Simulation summary

PET-MAD-S 1.6+D3(BJ) (machine-learned potential) predicts that AsCl3 (space group R-3) (at 8 GPa) has a lowest zone-centre optic mode frequency (negative when imaginary) of 89.49 cm⁻¹. r2SCAN+D3(BJ) predicts that triclinic Cl7FeTe (space group P1, triclinic) (P = 8 GPa) has a magnetic moment per atom of 0.6 μ_B/atom. r2SCAN predicts that tetragonal CoHg4Y5 (space group P4/mmm, tetragonal) (P = 2 GPa) has an electronic density of states near the Fermi level (within about 0.2 eV) of 0.642 states/eV per atom and a spin polarisation of the electronic states near the Fermi level of 1.70 %. HSE06 predicts that monoclinic Pb6S5Se (space group C2/m, monoclinic) (-1.6% [100] uniaxial strain) has a volume per atom of 27 A^3/atom. PBEsol gives monoclinic NbTe2 (+0.75% [010] uniaxial strain) a volume per atom of 25 A^3/atom. Measurements on unstrained NbTe2 (C2/m) find a volume of 26.20 Å³/atom (diffraction). rVV10 gives Sn2GeZnSe4 (space group Pm) a formation energy of -0.4 eV atom⁻¹. HSE06 predicts that orthorhombic HfSi4WZr2 (space group Pmm2, orthorhombic) has a lowest zone-centre optic mode frequency (negative when imaginary) of 39.60 cm⁻¹. WC predicts that cubic FeGa (space group Pm-3m, cubic) has a magnetic moment per atom of 0.3 μ_B/atom. PBEsol+D3(BJ) predicts that tetragonal C4H12Br2CuN20 (space group P4nc, tetragonal) (with the lattice vectors of C4H12Cl2CuN20) has a largest on-site spin moment of 0.597 Bohr magnetons. PBEsol+DMFT predicts that NiO2 (space group I41/amd) has a largest long-lived d-shell local moment in the paramagnetic state of 0.071 Bohr magnetons, a largest unscreened (instantaneous) d-shell local moment of 1.265 Bohr magnetons and a mass enhancement m*/m of 1.203. HSE03 gives rhombohedral CrLiSe2 (space group R-3m, rhombohedral) a harmonic average of the effective mass of holes over crystal directions of 0.567 m0 and a largest on-site spin moment of 3.168 Bohr magnetons. PBEsol predicts that Yb2NiPdSb2 (space group P-4m2) (on the lattice of Yb2PdPtSb2) has a ⟨d_NN⟩ of 2.794 Å and an avg. NN distance at the Ni site (8 neighbors) of 2.789 Å. vdW-DF2 gives rhombohedral Bi2O6PdSr (space group R3, rhombohedral) (remark: doubtful: the cell is unstable against strain in DFT) a G_VRH of 17.22 GPa, a modulus of elasticity (Hill average) of 48.56 GPa, an elastic stiffness constant C11 of 130.2 GPa, an elastic stiffness constant C12 of 108.2 GPa, an elastic stiffness constant C13 of 66.92 GPa and an elastic stiffness constant C33 of 99.27 GPa. rMS-RPBEl predicts that triclinic BaBr4H2Sr (space group P1, triclinic) (P1 site ordering, fraction of unlike pairs = 58%) (remark: doubtful: it includes the strain energy of another functional's geometry) has a formation energy of -1.6 eV atom⁻¹. TM predicts that La2ZnPtO6 (space group R-3) has a calculated E_g^dir of 1.945 eV. r2SCAN predicts that Ga3BN3P (space group Cm) has a ρ of 5.127 g/cm3, a ⟨d_NN⟩ of 1.829 Å, a lattice constant a of 11.88 Å, a length of lattice vector b of 3.205 Å, a unit-cell edge length c of 5.607 Å and a conventional unit cell angle β of 117.3 deg.